Simulation summary

monoclinic Ca6Se3TeS2 (space group C2/m, No. 12)
functional: DFT-HSE06
lowest zone-center optical phonon frequency (negative if imaginary): 72.30 cm^-1

monoclinic PtCuAl2 (space group Cm, No. 8)
functional: DFT-PBEsol
remark: without LO-TO splitting
highest phonon wavenumber at q = 0 (without LO–TO splitting): 368 cm^-1

Mn2Sn (space group I4/mmm)
functional: DFT-HSE06
remark: doubtful: it relaxed to a cell whose proportions differ from the given one's by over 8%
net magnetization: 2.56 μ_B/atom
experiment: Mn2Sn (P63/mmc): saturation moment per atom 0.9 μB

orthorhombic VRu (space group Cmmm, No. 65)
functional: SevenNet-l3i5 (machine-learned potential)
remark: doubtful
mean atomic volume: 13.7 Å3/atom
experiment: VRu (Pm-3m): volume 13.50 Å³/atom (diffraction)

tetragonal YAg2Si2 (space group I4/mmm, No. 139)
functional: r²SCAN+rVV10
formation energy per atom: -0.44 eV atom⁻¹

tetragonal YZr2N3 (space group I4/mmm, No. 139), -0.5% biaxial strain in the (001) plane
functional: DFT-r2SCAN
mean atomic volume: 12.7 Å3/atom

BaGeAs2O8 (space group C2/m)
functional: DFT-PBEsol
remark: without LO-TO splitting
highest phonon wavenumber at q = 0 (without LO–TO splitting): 897 cm^-1

tetragonal PTO, -1% uniaxial strain along [100]
functional: DFT-r2SCAN
remark: doubtful
κ_l,avg (300 K): 6.665 W m⁻¹ K⁻¹
lattice thermal conductivity perpendicular to the c axis at 300 K: 7.647 W m⁻¹ K⁻¹
c-axis κ_lat at 300 K: 4.702 W m⁻¹ K⁻¹
directionally averaged lattice thermal conductivity at 300 K without isotope scattering: 6.677 W m⁻¹ K⁻¹
experiment: unstrained PbTiO3 (P4mm): thermal conductivity 2 W/(m K) (single crystal)